Calculated properties

According to r2SCAN, VWC2 in P63/mmc has a largest atomic moment of 0.80 μB, a magnetisation of 0.30 T, a size of the spin polarisation at Fermi level of 89 % and a lead of parallel spins over the best other order of 26.3 meV per magnetic atom.
At the r2SCAN level, Rb6K3Rh2O9 in P-1 shows a largest atomic moment of 1.37 μB, a magnetisation of 0.00 T and a lead of parallel spins over the best other order of -2 meV per magnetic atom.
According to r²SCAN+U, NiPtGe2O6 in Cmmm (remark: the magnetic order is undecided) has a largest atomic moment of 1.70 μB, a magnetisation of 0.00 T, a size of the spin polarisation at Fermi level of 0.0 % and a lead of parallel spins over the best other order of -2.2 meV per magnetic atom.
According to r²SCAN+rVV10, SrPbMnO4 in C2/m has a largest atomic moment of 2.40 μB, a magnetisation of 0.00 T and a lead of parallel spins over the best other order of -55 meV per magnetic atom.
According to r2SCAN, EuFe2Si2 in I4/mmm has a largest atomic moment of 6.59 μB, a magnetisation of 1.62 T, a size of the spin polarisation at Fermi level of 50 % and a lead of parallel spins over the best other order of 6 meV per magnetic atom.
At the r2SCAN level, Zr5FeSb3 in P63/mcm shows a largest atomic moment of 2.43 μB, a magnetisation of 0.00 T, a size of the spin polarisation at Fermi level of 0.0 % and a lead of parallel spins over the best other order of -8 meV per magnetic atom.
According to r2SCAN, LiY3Mn3Ge2 in P-62m has a largest atomic moment of 4.12 μB, a magnetisation of 0.00 T, a size of the spin polarisation at Fermi level of 0.0 % and a lead of parallel spins over the best other order of -145.7 meV per magnetic atom.
At the r²SCAN+U level, GdCr4O12 in R3 shows a largest atomic moment of 6.85 μB, a magnetisation of 0.00 T and a lead of parallel spins over the best other order of -4 meV per magnetic atom.
According to r²SCAN+U+rVV10, CaFe3O5 in Cmcm has a largest atomic moment of 3.86 μB, a magnetisation of 0.00 T and a lead of parallel spins over the best other order of -104 meV per magnetic atom. When it is measured, the ordered moment is 4.124 μB (for Fe, 5 K, neutron powder diffraction).
According to r2SCAN, Mg(ClO4)(O2) in F222 (remark: the magnetic order is undecided) has a largest atomic moment of 0.33 μB, a magnetisation of 0.13 T and a lead of parallel spins over the best other order of 0.0 meV per magnetic atom.
According to r2SCAN, CeCr2Si2C in P4/mmm has a largest atomic moment of 1.48 μB, a magnetisation of 0.50 T, a size of the spin polarisation at Fermi level of 9 % and a lead of parallel spins over the best other order of 5 meV per magnetic atom.
At the r2SCAN level, ScMnCoRu in F-43m shows a largest atomic moment of 3.62 μB, a magnetisation of 0.00 T, a size of the spin polarisation at Fermi level of 0.0 % and a lead of parallel spins over the best other order of -127.2 meV per magnetic atom.
According to r2SCAN, K2LiNi3O8 in R-3m has a largest atomic moment of 0.13 μB, a magnetisation of 0.07 T, a size of the spin polarisation at Fermi level of 100 % and a lead of parallel spins over the best other order of 11 meV per magnetic atom.
At the r²SCAN+rVV10 level, sodium hexabromorhenate (Na2ReBr6) in Fm-3m shows a largest atomic moment of 1.94 μB, a magnetisation of 0.00 T and a lead of parallel spins over the best other order of -29 meV per magnetic atom.
According to r2SCAN, PbCu2O3 in C2/c has a largest atomic moment of 0.61 μB, a magnetisation of 0.00 T and a lead of parallel spins over the best other order of -20 meV per magnetic atom.
At the r2SCAN level, NpRh2Al in I4/mmm shows a largest atomic moment of 3.20 μB, a magnetisation of 0.00 T, a size of the spin polarisation at Fermi level of 0.0 % and a lead of parallel spins over the best other order of -25 meV per magnetic atom.